Computed values

[modified Tersoff (force field)] 2H-Si, -0.75% biaxial strain in the (0001) plane: atomic volume = 19.8 Å^3/atom; vs expt.: unstrained Si (Fd-3m): volume 20.02 Å³/atom (diffraction)
[PET-MAD-S 1.6+D3(BJ) (machine-learned potential)] ordered W0.5Mo0.5SSe (space group Cm), +0.5% biaxial strain in the (100) plane: atomic volume = 19.5 Å^3/atom
[PBEsol] Ir3 O8 Ru1 (space group R-3): formation energy per atom = -0.90 eV/atom
[PBEsol] O4 Si1 Zr1 (space group P-3m1): formation energy per atom = -2.86 eV/atom; vs expt.: O4 Si1 Zr1 (phase not stated): formation enthalpy -484 kcal/mol (298 K)
[revPBE] ilmenite NaSbO3 (space group R-3), +1.2% biaxial strain in the (0001) plane: energy difference ΔE with respect to the unstrained lattice = 3.061 meV atom⁻¹, average in-plane normal stress (+ tensile, − compressive) = 2.776 GPa
[PBEsol] ordered NiGe0.25Si0.75 (space group R3), +3.6% shear strain between [11-20] and [0001]: average nearest-neighbor distance ⟨dNN⟩ = 2.350 angstrom, distance from silicon to the closest atom in its first coordination shell = 2.324 angstrom, maximum first-shell bond length around silicon = 2.890 angstrom
[PBE] ordered Mg0.5Hg0.5S (space group R3m): calculated Eg (direct) = 0.730 eV
[PBE] Bi1 Li1 O3 (space group R-3c): atomic volume = 12.4 Å^3/atom
[PBEsol] Cr1 N3 Nb1 Ti1 (space group P-3m1), +3.6% uniaxial strain along [0001], other dimensions held: average nearest-neighbor distance ⟨dNN⟩ = 2.119 angstrom, distance from nitrogen to the closest atom in its first coordination shell = 2.075 angstrom, maximum first-shell bond length around nitrogen = 2.204 angstrom
[PBE] Pd4 Ru1 V10 (space group P4_2/mnm): atomic volume = 14.1 Å^3/atom
[PBE] hexagonal ZnS: atomic volume = 20.2 Å^3/atom; vs expt.: volume 19.81 Å³/atom (diffraction)
[PBE0] Ag1 Li1 S2 (space group Pnnm): calculated band gap = 1.70 eV